crystal	space group	case	measured	method	remark	result
Tl2HgSnTe4	I-42m	-	-	GGA-PBEsol	-	formation energy per atom -0.20 eV/atom
Co3O4	Fd-3m	-	volume = 9.37 Å³/atom (diffraction)	r2SCAN+U+rVV10	-	volume 9.4 A^3/atom
Gd₂CF₂	P3̄m1	-	-	r²SCAN	-	density ρ 7.84 g/cm³; signed distance to the hull of all other phases (positive above) -71 meV/atom; cohesive energy (E_coh) 6.07 eV/atom
Ti₂GeN	P6₃/mmc	-	-	r²SCAN	-	formation energy per atom -1.30 eV/atom
CrClF₂	I4₁/amd	transition: Néel	-	r2SCAN+U fit to orders, mean field	-	mean-field Néel temperature T_N from energy mapping 116 K
L21 Au₂CuAl	-	-	-	r²SCAN	-	volume 15.1 A^3/atom
Mg₂FeWO₆	R3	-	-	GGA-PBE	-	formation energy per atom -2.13 eV/atom
CoTi₂S₄	Fd3̄m	-	-	r²SCAN	-	volume 18.1 A^3/atom
HgFeF5	Immm	-	-	r2SCAN+U fit to orders	-	magnon bandwidth from energy mapping 25 meV; Curie–Weiss temperature ΘCW from exchange parameters fitted to magnetic orderings -259 K; spin-wave velocity (total-energy mapping) 13.8 km s⁻¹; mean-field Néel temperature T_N from energy mapping 225 K
CePO4	Cmcm	-	-	r2SCAN+U	the magnetic order is undecided	net spin moment 0.17 μB per atom
AgSH	P2₁3	-	-	r²SCAN	-	volume 21.1 A^3/atom
LiFe(PO4)(OH)	P-1	-	volume = 9.71 Å³/atom (293 K, diffraction)	r²SCAN	-	volume 9.7 A^3/atom
NaTl2InF6	R3	-	-	PBE0	-	theoretical direct gap Eg^dir 6.14 eV; density ρ 5.86 g/cm³; signed distance to the hull of all other phases (positive above) 46 meV/atom
FeVMoO₇	P2/m	-	-	GGA-PBE	-	formation energy per atom -1.86 eV/atom
BaAlGe	I4₁md	-	-	r²SCAN	-	density ρ 4.65 g/cm³; signed distance to the hull of all other phases (positive above) 94 meV/atom; cohesive energy (E_coh) 3.65 eV/atom; N(EF) 0.59 per eV per atom
CsCuThTe₃	Pnma	no spin	-	r2SCAN+rVV10	-	theoretical direct gap Eg^dir 0.98 eV
CaBiO₂I	P2₁/m	-	-	HSE06	-	theoretical direct gap Eg^dir 4.44 eV
Cs2MgH4	I4/mmm	-	-	r²SCAN	-	theoretical band gap Eg 3.51 eV
Be₃O₂F₂	P4̄m2	-	-	r2SCAN+rVV10	-	volume 7.9 A^3/atom
FeRh₄Al₃	Im3̄m	-	-	GGA-PBE	-	net spin moment 0.00 μB per atom
Na₃TaS₄	P4̄2₁c	-	-	r2SCAN+rVV10	-	formation energy per atom -1.32 eV/atom
LiMn₃Fe₃P₄	P6̄m2	-	-	PBE with spin-orbit coupling in second variation	-	MAE per unit volume K (PBE) 0.34 MJ/m³; MAE per magnetic atom (PBE) 0.047 meV; GGA-PBE orbital moment μL of the atom with the largest local moment 0.022 Bohr magnetons
BaCu₄SnSe₄	Amm2	-	-	HSE06	-	net spin moment 0.00 μB per atom
LiPt₂Zn	I4/mmm	-	-	r2SCAN+rVV10	-	net spin moment 0.00 μB per atom